Simulation summary

Calculations on rhombohedral Y3AlO6 [R-3] with LDA yield a V/N of 12.5 A^3/atom.
Calculations on trigonal InBP2 [P3m1] with MACE-MPA-0 (machine-learned potential) yield a V/N of 18.3 A^3/atom.
With PBE+U, we obtain for monoclinic Li3V2CrO6 [C2/m] a V/N of 9.3 A^3/atom.
With PBE+D3(BJ), we obtain for trigonal Au2Cu [P-3m1] a V/N of 15.5 A^3/atom.
In the lab, PdTe2 (P-3m1) at ambient pressure shows a volume of 23.90 Å³/atom (113 K, diffraction). Calculations on trigonal PdTe2 [P-3m1] (at a pressure of 1.5 GPa) with rSCAN yield a V/N of 24.5 A^3/atom.
With MACE-MPA-0 (machine-learned potential), we obtain for rhombohedral SnZnO2 [R3m] a V/N of 15.6 A^3/atom.
As measured, unstrained LaCuOSe (P4/nmm) has a volume of 18.19 Å³/atom (diffraction). Calculations on tetragonal LaCuOSe [P4/nmm] (-1% equibiaxial strain in (001)) with PBE yield a V/N of 18.2 A^3/atom.
Calculations on GaAlNAs [P3m1] with PET-OMAD-S (machine-learned potential) yield a V/N of 16.5 A^3/atom.